Computed values

SCAN gives TiMoCo4 intermetallic (F-43m, cubic) an average DOS within approximately ±0.2 eV of the Fermi level of 0.712 states/eV per atom, a spin polarisation in the vicinity of the Fermi level of -6.77 % and a largest local magnetic moment (spin contribution) of 1.496 μB.

DFT-PBE gives MnFe2Pd4Ni5 intermetallic (Pmm2, orthorhombic) (-1% isotropic strain within the (001) plane) an average DOS within approximately ±0.4 eV of the Fermi level of 0.761 states/eV per atom, a spin polarisation in the vicinity of the Fermi level of -46.55 % and a largest local magnetic moment (spin contribution) of 3.601 μB.

DFT-PBE gives ScAlO3 (Cm) an enthalpy of formation of -3.16 eV/atom.

DFT-PBE predicts that delta-titanium mononitride (uniaxial strain ε = -2.4% along [111]) has an average DOS within approximately ±0.2 eV of the Fermi level of 0.418 states/eV per atom, an average Fermi velocity of 7.052 10⁵ m/s, an energy relative to the unstrained structure of 7.329 meV/atom and an axial stress under uniaxial loading (tensile positive) of -9.881 GPa.

PBE+U gives Bi2ScAlO6 (bismuth scandium aluminum oxide) (R3, rhombohedral) (remark: doubtful) a hole eff. mass (directional harmonic avg.) of 2.190 m₀.

PET-OMat-S (machine-learned potential) predicts that Ti2TaNbRu4 (P4/mmm) (+1% biaxial strain in the (001) plane) has an average volume per atom of 15.5 Å³ per atom.

Measurements on PbTe (Fm-3m) find a = 6.452 Å (cubic, 298 K) and a density of 8219 kg/m³ (cubic, 300 K). DFT-PBEsol predicts that rock-salt lead(II) telluride has a unit cell dimension a of 6.445 Å, a ρ_calc of 8.308 g/cm^3 and an average nearest-neighbor distance of 3.222 Å.

PET-OMAD-S (machine-learned potential) gives TaVMoC2 (tantalum vanadium molybdenum carbide) (R3m, rhombohedral) an average volume per atom of 11.2 Å³ per atom.

DFT (LDA) gives WMoO6 (tungsten molybdenum oxide) (P4cc, tetragonal) (-1.5% isotropic strain within the (001) plane) (remark: doubtful) an electron band mass of 0.24 m₀.

DFT-PBE gives Pb2SnTiO6 (lead tin titanium oxide) (Pmm2, orthorhombic) a hole eff. mass (directional harmonic avg.) of 0.617 m₀.

PBE+U predicts that NaAg2MnF6 (sodium silver manganese fluoride) (P2_1/c, monoclinic) has an enthalpy of formation of -2.22 eV/atom.

DFT-PBEsol predicts that Hf2PtNiSn2 intermetallic (R3m, rhombohedral) (remark: doubtful) has a unit cell dimension c of 21.40 Å.

DFT-PBE predicts that Sc2InN3 (scandium indium nitride) (Immm, orthorhombic) (uniaxial strain ε = -3.6% along [100]) has a lowest zone-centre optic mode frequency (negative when imaginary) of 139.4 cm⁻¹, a mean high-frequency relative permittivity of 9.459 and a n∞ (orientational average) of 3.075.

PET-OMAD-S (machine-learned potential) predicts that InGa2AlSb4 (R3m) has an average volume per atom of 30.1 Å³ per atom.

DFT-PBE predicts that VFe2Sn intermetallic (Ama2, orthorhombic) has a ρ_calc of 8.050 g/cm^3, an average nearest-neighbor distance of 2.518 Å, a unit cell dimension a of 4.293 Å, a unit-cell parameter b of 9.635 Å, a unit cell dimension c of 5.613 Å and a Fe-site bond distance averaged over the first neighbor shell of 2.693 Å.

optB86b-vdW gives Mn3SnC (manganese tin carbide) (Pm-3m, cubic) an average volume per atom of 11.6 Å³ per atom.

revTPSS predicts that L12 Ni3Ge (Pm-3m) (remark: doubtful) has an average DOS within approximately ±0.2 eV of the Fermi level of 0.507 states/eV per atom.

MACE-MPA-0 (machine-learned potential) predicts that CsH2PO3Te (Cm) (remark: without LO-TO splitting) has a maximum zone-center phonon frequency (no LO-TO splitting) of 2919 cm⁻¹.

DFT-PBE predicts that CsRbH2 (cesium rubidium hydride) (P4/mmm, tetragonal) has a calculated smallest direct gap of 2.915 eV.

WC gives AlMo intermetallic (P4/mmm, tetragonal) an average DOS within approximately ±0.2 eV of the Fermi level of 0.695 states/eV per atom and an average Fermi velocity of 6.581 10⁵ m/s.

DFT (r2SCAN) predicts that CuAlSiO4 (I2_12_12_1, orthorhombic) (external pressure of 3 GPa) (remark: doubtful) has a hole eff. mass (directional harmonic avg.) of 6.615 m₀.

Experimentally, Cs2TiCl6 (Fm-3m) has a volume of 29.64 Å³/atom (diffraction). SevenNet-l3i5 (machine-learned potential) predicts that cesium titanium(IV) chloride (Cs2TiCl6) (Fm-3m, cubic) has an average volume per atom of 32.9 Å³ per atom.

DFT-PBE predicts that calcium carbonate (CaCO3) (Pnma, orthorhombic) (-1% isotropic strain within the (010) plane) has an energy relative to the unstrained structure of 1.032 meV/atom and a ⟨σ∥⟩ (tension positive) of -0.983 GPa.

GW (G0W0 from PBE) predicts that Ge2ZrHfO6 (P4/mmm) has a calculated energy gap of 1.71 eV.